Simulation summary

| Formula | Space group | System | experimental value | Theory | Calculated E_gap [eV] |
|---|---|---|---|---|---|
| monoclinic PtGeO4 | P2/m | - | - | r2SCAN meta-GGA | 0.42 |
| tetragonal beryllium silicate | I-42d | - | Be2SiO4 (R-3): band gap 8.5 eV (single crystal, 300 K, estimate from VUV reflection and luminescence excitation spectra) | HSEsol | 8.11 |
| minium (red lead) | - | - | band gap 2.1 eV (powder, optical) | r2SCAN meta-GGA | 1.52 |
| tetragonal Mn3Al | I4/mmm | - | - | r2SCAN meta-GGA | 0.00 |
| tetragonal SrPb4SeS4 | I4/m | - | - | G0W0 with spin-orbit coupling | 1.37 |
| PbSiAsO6 | P312 | - | - | r2SCAN+rVV10 | 0.00 |
| hexagonal PaUTi | P-6m2 | - | - | r2SCAN meta-GGA | 0.00 |
| cubic nitrosonium hexafluorophosphate | P213 | - | - | HSE06 hybrid DFT | 4.65 |
| monoclinic ZnSi3ON4 | Cc | - | - | HSE06 hybrid DFT | 5.00 |
| rhombohedral AlSiS3 | R-3 | - | - | HSE06+D3 | 3.35 |
| trigonal PtAuTe4 | P-3m1 | no spin | - | r2SCAN+rVV10 | 0.00 |
| orthorhombic MgAl2Ti3O10 | Amm2 | - | - | HSE06 hybrid DFT | 4.56 |
| tetragonal MgZn2S3 | I-4m2 | - | - | HSE06 hybrid DFT | 3.71 |
| HfSi2As2S2 | P-3m1 | - | - | r2SCAN+D4 | 0.28 |
| monoclinic RbBiSb | C2/m | - | - | r2SCAN meta-GGA | 0.35 |
| tetragonal FePt2Zn | P4/mmm | - | - | r2SCAN meta-GGA | 0.00 |
| orthorhombic W2MoAl2Si4 | C222 | - | - | r2SCAN meta-GGA | 0.00 |
| rhombohedral Pb3Lu2O6 | R-3c | - | - | r2SCAN meta-GGA | 2.88 |
| cubic PtSbAs | P213 | - | - | r2SCANh | 0.52 |
| rhombohedral GaAl4 | R-3m | - | - | r2SCAN meta-GGA | 0.00 |
| NaSc2AsS2 | R-3m | - | - | r2SCAN+rVV10 | 0.40 |
| 2H-WSeS | P63mc | - | WSeS (P3m1): optical gap 1.89 eV (film, 1 layer, 4 K, reflectance contrast and photoluminescence) | TASK | 1.32 |
| orthorhombic rubidium peroxide | Immm | - | - | HSE06 hybrid DFT | 3.39 |
| tetragonal Ba7Bi8O24 | I-4 | - | - | r2SCAN meta-GGA | 0.00 |